First-principles data

Task: estimate the r2SCAN+SOC result for the PtAg (0001) surface (P-3m1) (9.5 Å thick layer).
Answer: vacuum work function 4.72 eV

Q: What does r2SCAN+rVV10 give for a neutral vacancy on the tin sublattice (V_{Sn}) (site 1 of 2) in Sn3Se4 (R-3m) (28-atom supercell)?
A: The N(E) within ~0.4 eV of E_F is 0.393 states/eV per atom.

Q: What does r2SCAN+rVV10 give for a neutral sulfur interstitial (S_{i}) in Mo3VS3Te5 (P1) (24-atom supercell, referenced to the pure elements) (remark: doubtful: the cells may differ in a second way, such as a distortion that only some of them made, so their differences needn't come from the stated change)?
A: The formation energy E_f is 0.51 eV.

Q: What does PBEsol give for a selenium-for-fluorine substitution (Se_{F}) in Cs3SO4F (P-43m) (1 out of 4)?
A: The total spin magnetic moment of the cell is 1 Bohr magnetons.

Q: What does HSE06 give for a slab model of the (010) surface of GaAl2N3 (roughly 14 Å in thickness, a {110} face of the cubic parent, outermost aluminum substituted with indium)?
A: The ionization energy is 5.85 eV.

Task: estimate the PBEsol result for hexagonal InGaO3 (P63/mmc).
Answer: lattice parameter a 3.326 Å and lattice parameter c 12.05 Å
As measured, it has a = 3.31, c = 12.039 Å (database record of J. Inorg. Nucl. Chem. 30).

Task: estimate the LDA result for the (010) surface of V11Cr (Cmmm) (18.8 Å film).
Answer: computed band-gap energy 0.00 eV

Q: What does r2SCAN-L give for Ti substituting for Rh (12-fold site) in Rh2Al5 (P63/mmc) (1 in 8)?
A: The N(E) within ~0.4 eV of E_F is 0.330 states/eV per atom.